{"formula": "BaMg4Pb2Si", "sg": "P4/mmm", "xc": "HSE12", "DOS near EF (about ±0.2 eV) [states/eV per atom]": 0.159}
{"formula": "In6PAs3Sb2", "sg": "P-4m2", "xc": "r2SCAN+D3(BJ)", "remark": "doubtful: it includes the strain energy of another functional's geometry", "formation energy per atom [eV/atom]": -0.3}
{"formula": "Ba2Sc2O5", "sg": "P4/mmm", "case": "at 9 GPa", "xc": "DFT-PBEsol", "volume [Å³ per atom]": 14}
{"formula": "MoNbS₂Se₂", "sg": "P-6m2", "xc": "r2SCAN+rVV10", "calculated bandgap energy [eV]": 0.0}
{"formula": "InNbO4", "sg": "P2/c", "case": "+1.5% shear strain between [100] and [010]", "xc": "CAM-B3LYP", "calculated bandgap energy [eV]": 8.1}
{"formula": "InO₄P", "sg": "Cmmm", "xc": "DFT-r2SCAN", "electron band mass [m₀]": 0.27}
{"formula": "CdMgTe₃Zn", "sg": "P1", "xc": "DFT-r2SCAN", "volume [Å³ per atom]": 32}
{"formula": "AuS", "sg": "C2/m", "case": "-2.25% equibiaxial strain in (100)", "xc": "HSE06+D3", "longest Au–X distance (X = first-shell neighbor) [angstrom]": 2.343, "strain along the (100) plane normal [%]": 2.957}
{"formula": "3R beta-CuCNS", "sg": "R3m", "xc": "r2SCAN+D4", "volume [Å³ per atom]": 17, "measured": "CuCNS (Pbca): volume = 16.53 Å³/atom (diffraction)"}
{"formula": "Cu₂LaZn₂", "sg": "I4/mmm", "xc": "DFT-r2SCAN", "DOS near EF (about ±0.2 eV) [states/eV per atom]": 0.657}
{"formula": "Hg₄Se₂Te₃Zn", "sg": "R3m", "xc": "PET-OMat-S+D3(BJ) (machine-learned potential)", "lowest zone-center optical phonon frequency (negative if imaginary) [cm-1]": 16.35}
{"formula": "Ta8Pd", "sg": "I4/mmm", "xc": "EAM (force field)", "Hill shear modulus [GPa]": 63.20, "VRH Young's modulus [GPa]": 170.0, "C11 [GPa]": 239.9, "C12 [GPa]": 156.5, "C13 [GPa]": 153.9, "C33 [GPa]": 239.7}
{"formula": "Rh3IrAl4", "sg": "P4/mmm", "xc": "LAK", "volume [Å³ per atom]": 14}
{"formula": "AgInSe₂", "sg": "R-3m", "case": "+0.75% equibiaxial strain in (11-20)", "xc": "r2SCAN+D4", "volume [Å³ per atom]": 22, "measured": "unstrained AgInSe2 (I-42d): volume = 27.00 Å³/atom (diffraction)"}
{"formula": "CaFH₃K₂", "sg": "Immm", "xc": "DFT-r2SCAN", "electron band mass [m₀]": 0.77}
{"formula": "NO₂SrV", "sg": "Ima2", "case": "using the SrNbNO₂ cell parameters", "xc": "PET-OMAD-S (machine-learned potential)", "lowest zone-center optical phonon frequency (negative if imaginary) [cm-1]": -280.0}
{"formula": "Al₆Hf₂Zr", "sg": "P6/mmm", "xc": "PET-OMat-S (machine-learned potential)", "compression modulus [GPa]": 109}
{"formula": "AgIn₂PSe₂", "sg": "I-4m2", "case": "ε_biax = +1% in the (001) plane, all other strains zero", "xc": "optPBE-vdW", "lowest zone-center optical phonon frequency (negative if imaginary) [cm-1]": 27.67}
{"formula": "CaO₆SeZn₂", "sg": "R3", "xc": "DFT-r2SCAN", "remark": "doubtful", "reciprocal of the direction-averaged inverse hole effective mass [m₀]": 5.146}
{"formula": "Al₃Pd₂Y", "sg": "P6/mmm", "xc": "r2SCAN+SOC", "volume [Å³ per atom]": 17}
{"formula": "CsF₆HgNa", "sg": "P3m1", "xc": "DFT (LDA)", "remark": "doubtful: it includes the strain energy of another functional's geometry", "formation energy per atom [eV/atom]": -1.9}
{"formula": "O₄SnZr", "sg": "I-4m2", "case": "+1.6% equibiaxial strain in (001)", "xc": "DFT-PBEsol", "calculated bandgap energy [eV]": 3.1}
{"formula": "B20 AlPd", "case": "strained +0.75% in shear between [110] and [001]", "xc": "DFT-PBEsol", "remark": "without LO-TO splitting", "ω_max(Γ) [cm-1]": 345}
{"formula": "HfMoRhZr", "sg": "P4mm", "xc": "DFT-PBEsol", "remark": "without LO-TO splitting", "ω_max(Γ) [cm-1]": 216}
{"formula": "AlCu₂GeLa₂", "sg": "P-6m2", "xc": "vdW-DF", "DOS near EF (about ±0.2 eV) [states/eV per atom]": 0.795}
{"formula": "Cs3RbPb4I12", "sg": "Pm", "xc": "DFT-PBEsol", "compression modulus [GPa]": 13}
{"formula": "Ca₂CuS₃", "sg": "Immm", "xc": "r2SCAN+SOC", "volume [Å³ per atom]": 21}
{"formula": "AlInPSb", "sg": "Pmm2", "case": "ε_biax = -3% in the (001) plane, all other strains zero", "xc": "PBEsol+D3(BJ)", "strain-induced change in total energy [meV per atom]": 22.92, "average of the two in-plane principal stresses (tension taken as positive) [GPa]": -4.949}
{"formula": "Al₄GaN₅", "sg": "I4/m", "case": "P = 4 GPa", "xc": "WC", "calculated min. direct gap [eV]": 3.873}
{"formula": "Cd₄MgSe₂Te₃", "sg": "R3m", "case": "P = 2 GPa", "xc": "DFT-HSE06", "(V − V0)/V0 [%]": -4.197}
{"formula": "AlGa₂InSb₄", "sg": "C2/m", "xc": "DFT-HSE06", "lowest zone-center optical phonon frequency (negative if imaginary) [cm-1]": 31.18}
{"formula": "S₂Se₂TeTi", "sg": "P-1", "case": "using the HfTeSe₂S₂ cell parameters", "xc": "r2SCAN+D3(BJ)", "mean nearest-neighbour distance [angstrom]": 2.547, "average distance from the Ti site to its 6 nearest neighbors [angstrom]": 2.546}